DFT results

monoclinic HfCl4 (#13), +2% biaxial strain parallel to (001) by DFT-LDA -> calculated band gap 3.7 eV
orthorhombic Ge2AsP (#38) by MS2 (remark: doubtful: it includes the strain energy of another functional's geometry) -> formation energy 0.1 eV per atom
cubic CdNi2Sc (#225), at the lattice parameters of ScPd2Cd by GGA-PBEsol -> elastic constant C44 38.12 GPa, largest spin moment on one atom 0.000 μB, Poisson's ratio (Hill average) 0.333, longitudinal speed of sound in a polycrystal 3.746 km/s, transverse speed of sound in a polycrystal 1.874 km/s, elastic Debye temperature 244.0 K
In2Ga2NAs3 (P3m1) by GGA-PBEsol -> reflectance at 589 nm 35.06 %, refractive index at 589 nm 3.745, extinction coefficient at 589 nm 0.744, refractive index at 193 nm 1.286, extinction coefficient at 193 nm 2.389
orthorhombic Y2O3 (#60) by SevenNet-0 (machine-learned potential) -> volume 14 Å³ per atom [measured: Y2O3 (Ia-3): volume = 14.81 Å³/atom (diffraction)]
trigonal GaIn5Sb5As (#156), +0.75% biaxial strain parallel to (0001) by N12 -> volume 33 Å³ per atom
MoIr3 (P63/mmc), -1% biaxial strain in the (0001) plane by BLYP (remark: doubtful: the average over energy may be far from the value at the Fermi level itself, and can even change the other way) -> density of states within about 0.2 eV of the Fermi level 0.621 states/eV per atom
hexagonal Bi2VZr3Ti3 (#189) by GGA-PBEsol -> formation energy -0.3 eV per atom
tetragonal Sn2Cr (#140) by SevenNet-0 (machine-learned potential) -> volume 20 Å³ per atom [measured: Sn2Cr (Fddd): volume = 19.68 Å³/atom (diffraction)]
tetragonal In2Zr6N (#123), uniaxial strain ε = +1% along [110] by GGA-PBEsol -> density of states within about 0.2 eV of the Fermi level 1.005 states/eV per atom, energy relative to the unstrained cell 0.587 meV/atom, uniaxial stress, positive in tension 1.005 GPa
Al4Te2SeS (R3m) by r2SCAN+rVV10 -> formation energy -0.6 eV per atom
rhombohedral NbS2 (#166) by optB88-vdW -> calculated band gap 0.0 eV [measured: NbS2 (2H, P63/mmc): band gap = 0 eV (a metal, no gap)]